Q: What does rVV10 give for monoclinic C4H4N8 (space group P21/c) (at 4 gigapascals)?
A: The average volume per atom is 8.7 A^3/atom.
In the lab, C4H4N8 (P21/c) at ambient pressure shows a volume of 10.18 Å³/atom (100 K, diffraction).

Task: estimate the PBEsol result for Lu2Cr2C3 (space group C2/m) (-1.6% biaxial strain in the (100) plane).
Answer: energy difference ΔE with respect to the unstrained lattice 4.877 meV/atom and avg. in-plane stress (+ = tension) -4.048 GPa

Task: estimate the LDA result for cubic NaBaCdSb (space group F-43m).
Answer: average volume per atom 30.0 A^3/atom

Q: What does rev-vdW-DF2 give for cubic SbSe2 (space group Pa-3)?
A: The average volume per atom is 27.1 A^3/atom.

Task: estimate the OFR2 result for rhombohedral NiAg6 (space group R-3m) (using the PdAg6 cell parameters).
Answer: density of states N(E) averaged over approximately E_F ± 0.2 eV 0.388 states/eV per atom

Task: estimate the r2SCAN+D3(BJ) result for gray As (space group R-3m) (+1.2% biaxial strain in the (0001) plane).
Answer: relative change in the (0001) interplanar spacing -1.771 %

Task: estimate the PBEsol result for orthorhombic Ca2CdPSb (space group Cmc21) (+0.5% axial strain in the [100] direction).
Answer: calculated E_g (direct) 0.793 eV

Task: estimate the HSE06 result for trigonal Hg3Mg3SSe5 (space group P3m1).
Answer: calculated E_g (direct) 0.840 eV

Q: What does PBEsol give for monoclinic Rh3Ni4 (space group C2/m)?
A: The heat of formation is 0.04 eV atom⁻¹.

Q: What does PET-OMat-S (machine-learned potential) give for tetragonal CaScTl6 (space group P4/mmm)?
A: The compression modulus is 35 GPa.

Task: estimate the HSE06 result for rhombohedral VTi3Te8 (space group R-3m).
Answer: maximum site-projected spin moment 1.855 μ_B

Task: estimate the r²SCAN result for tetragonal TaPt6Ga (space group P4/mmm).
Answer: average volume per atom 15.4 A^3/atom

Task: estimate the MS2 result for trigonal Sr2MgTe3 (space group P-3m1) (P3m1 ordering, 33% unlike pairs) (remark: doubtful: it includes the strain energy of another functional's geometry).
Answer: energy per atom referenced to the P-3m1-ordered phase with 33% unlike pairs 0.002 meV/atom

Q: What does HSE06 give for monoclinic Ca4Ni4Cd (space group C2/m)?
A: The density of states N(E) averaged over approximately E_F ± 0.2 eV is 0.362 states/eV per atom.

Task: estimate the PBEsol result for tetragonal CsMnSb (space group P4/nmm).
Answer: orientationally averaged effective hole mass (harmonic average) 0.803 m0, maximum site-projected spin moment 3.771 μ_B, spin-orbit-induced magnetic anisotropy energy (positive for an easy axis) 0.165 meV/atom, MAE density (easy axis if positive) 0.830 MJ/m³ and orbital magnetic moment of the most magnetic element 0.045 μ_B
Experimentally, CsMnSb (P4/nmm) has an ordered moment of 4.31 μB (for Mn, at 10 K, by neutron diffraction).

Task: estimate the PET-OMat-S (machine-learned potential) result for rhombohedral Na2CuSnCl6 (space group R3).
Answer: heat of formation -1.33 eV atom⁻¹

Q: What does HSE06 give for tetragonal Ba2RuN2 (space group I4/mmm)?
A: The calculated E_g (direct) is 0.318 eV.

Task: estimate the PBEsol result for Rb2LiRhF6 (space group Fm-3m) (remark: doubtful).
Answer: orientationally averaged effective hole mass (harmonic average) 5.659 m0

Q: What does r2SCAN+D3(BJ) give for C10H4Cl4N2O2 (space group C2/c) (at 3 GPa) (remark: without LO-TO splitting)?
A: The ω_max(Γ) is 3216 1/cm.

Task: estimate the BEEF-vdW result for orthorhombic Mo2W2PdPt7 (space group Pmm2) (ε_biax = +1.5% in the (001) plane).
Answer: density of states N(E) averaged over approximately E_F ± 0.4 eV 0.598 states/eV per atom

Q: What does HSE06 give for orthorhombic Co2Pt (space group Cmcm) (-2.4% axial strain in the [100] direction)?
A: The density of states N(E) averaged over approximately E_F ± 0.2 eV is 0.321 states/eV per atom, the DOS spin polarization near E_F is -20.75 % and the maximum site-projected spin moment is 2.225 μ_B.

Task: estimate the MACE-MPA-0 (machine-learned potential) result for tetragonal Pd2AgSn (space group P4/mmm).
Answer: average volume per atom 17.5 A^3/atom

Q: What does r2SCAN+D3(BJ)-ATM+SOC give for tetragonal AuBSe2 (space group I-42d)?
A: The heat of formation is 0.05 eV atom⁻¹.

Task: estimate the HSE06 result for tetragonal BeMgO2 (space group I-42d).
Answer: calculated band gap 6.53 eV